| formula | symmetry | case | lab value | functional | remark | result |
|---|---|---|---|---|---|---|
| Nb2CN | R-3m | (10-10) slab, 5.4 Å thick film | - | DFT-LDA | - | vacuum work function 4.48 eV |
| NiAs-type VP | - | (10-10) slab, 5.4 Å thick film | - | DFT (PBEsol) | - | average nearest-neighbour interatomic distance 2.340 angstrom; distance between the top and bottom atomic planes of the slab 4.624 angstrom; closest atom–atom distance 2.326 angstrom |
| WGe2 | I4/mmm | (100) surface, 8.4 Å film | - | optB86b-vdW | doubtful: it includes the strain energy of another functional's geometry | γ_surf 2.15 J m⁻² |
| Ta3ZrNb2N3 | Cm | - | - | MACE-MPA-0 (machine-learned potential) | - | E_f -0.95 eV atom⁻¹ |
| NaYF4 | - | (11-20) film, approx. thickness: 8 Å, orientation: {110} (parent cubic basis), substitution: Sb for outermost Y | - | DFT-LDA | - | electron affinity χ 2.07 eV |
| L10 NiPt | P4/mmm | (110) slab, 9.6 Å thick film | - | DFT-LDA | - | magnetic moment per atom 0.56 μB/atom |
| MgHgIn4S8 | F-43m | - | - | r2SCAN meta-GGA | - | calculated band gap E_g 1.38 eV |
| HInO2 | Pmn2_1 | - | optical gap 3.7 eV (at an unstated temperature, by diffuse reflectance, on a powder) | GLLB-SC | - | calculated band gap E_g 4.15 eV |
| Ag2O | P4_2/nnm | H substituting for O, -1.6% biaxial strain in the (001) plane, 1/8 doping | - | DFT (PBE) | - | unit cell dimension a 4.739 angstrom; cell length c 4.796 angstrom; average distance from the dopant site to its 4 nearest neighbors 1.817 angstrom; lattice volume change on a per-atom basis -3.002 % |
| D019 MoCo3 | - | (10-10) slab, 13.3 Å thick film | - | DFT (PBE) | - | magnetic moment per atom 0.35 μB/atom |
| Li2NbBiO6 | R3 | Sn substituting for Bi, 1/4 substitution | - | r2SCAN meta-GGA | doubtful: it includes the strain energy of another functional's geometry | substitution energy -0.92 eV |
| HgAlInS2Se2 | C2 | Sb substituting for Hg, 1/5 substitution | - | r2SCAN meta-GGA | doubtful: it includes the strain energy of another functional's geometry | substitution energy 1.92 eV |